Al2NiRu [P4/mmm, no. 123], +2% (100) biaxial strain / DFT-PBEsol / volume 12.8 Å³ per atom
CoSe (cobalt(II) selenide) [P42/mmc, no. 131] / DFT-PBEsol / volume 16.1 Å³ per atom [experimental value: CoSe (P63/mmc): volume 15.12 Å³/atom (diffraction)]
Pd3O8 [R-3, no. 148] / DFT-PBEsol / volume 10.9 Å³ per atom
AgPt4Sr2P3 [P-4m2, no. 115] / DFT-PBEsol / volume 18.3 Å³ per atom
BaEuCu2Se2F2 [P4mm], +2% biaxial strain in the (001) plane / DFT-PBEsol / volume 18.5 Å³ per atom
C10H4P2S2 [P21/c, no. 14] / rVV10 / volume 11.9 Å³ per atom
Ni8Co2MnFe [P-31m, no. 162] / DFT-r2SCAN / volume 10.9 Å³ per atom
Al3Ni4W [I4/mmm, no. 139], +1% strain applied along the [001] axis / EAM (force field) / volume 13.7 Å³ per atom
CsCl-type TiNi, under 16 GPa / BEEF-vdW / volume 12.6 Å³ per atom [experimental value: TiNi (P21/m) at ambient pressure: volume 13.70 Å³/atom (diffraction)]
Ni2ScSi3 [I4/mmm, no. 139], +1% strain applied along the [100] axis / N12 / volume 13.6 Å³ per atom
MgCd2ZnTe4 [R3m] / DFT-PBEsol / volume 32.4 Å³ per atom
RuCo3Y2Ge4 [P-4m2, no. 115] / PET-OMat-S (machine-learned potential) / volume 16.5 Å³ per atom
AgCuIn2 [P-6m2] / PET-OMat-S (machine-learned potential) / volume 19.8 Å³ per atom
cubic Hf3N4 [I-43d], -1.5% biaxial strain in the (110) plane / DFT-PBEsol / volume 10.3 Å³ per atom [experimental value: unstrained Hf3N4 (I-43d): volume 10.75 Å³/atom (diffraction)]
NiW2TiSi4 [Pm, no. 6], +2.4% strain applied along the [010] axis / DFT-r2SCAN / volume 13.7 Å³ per atom
RbBe4As3 [P4/mmm] / DFT-PBEsol / volume 17.6 Å³ per atom
Ti2Te [P63/mmc, no. 194] / PET-OMat-S (machine-learned potential) / volume 20.3 Å³ per atom
Ba2Cl3Br [P-3m1, no. 164] / SevenNet-0 (machine-learned potential) / volume 30.1 Å³ per atom
B1 scandium phosphide / GAM / volume 18.5 Å³ per atom [experimental value: volume 18.74 Å³/atom (diffraction)]
Mo3W2Ta3 [Imm2, no. 44] / PET-OMat-S (machine-learned potential) / volume 16.7 Å³ per atom
MgZn5S4Se2 [P3m1], at 1 GPa / DFT-PBEsol / volume 20.5 Å³ per atom
C15 HfW2 [Fd-3m] / PET-OMAD-S (machine-learned potential) / volume 17.9 Å³ per atom [experimental value: volume 18.08 Å³/atom (diffraction)]
Hg2STe [R3m, no. 160] / Stillinger-Weber (force field) / volume 29.0 Å³ per atom
Al5Ag3 [Cm, no. 8], -2% (001) biaxial strain / DFT-r2SCAN / volume 16.0 Å³ per atom